DFT results

AlCa2Rh2 in Immm / r²SCAN / calculated band gap Eg: 0.0 eV
AsCoTa in Pnma / r²SCAN / calculated band gap Eg: 0.0 eV
INi2Y2 in P-3m1 / r2SCAN+rVV10 / calculated band gap Eg: 0.0 eV
Ca3N8Ta2Ti2 in C2/m / r²SCAN / calculated band gap Eg: 1.0 eV
LiPt in Pm-3m / PBE / calculated band gap Eg: 0.0 eV
B6MoNbTi in P-6m2 / r²SCAN / calculated band gap Eg: 0.0 eV
RbYS2 in P-3m1 / r2SCAN+rVV10 / calculated band gap Eg: 2.8 eV; vs measured: RbYS2 (R-3m): band gap = 4.04 eV (doped, band edge in photoluminescence excitation)
Lu3NiGa in C2/m / r²SCAN / calculated band gap Eg: 0.0 eV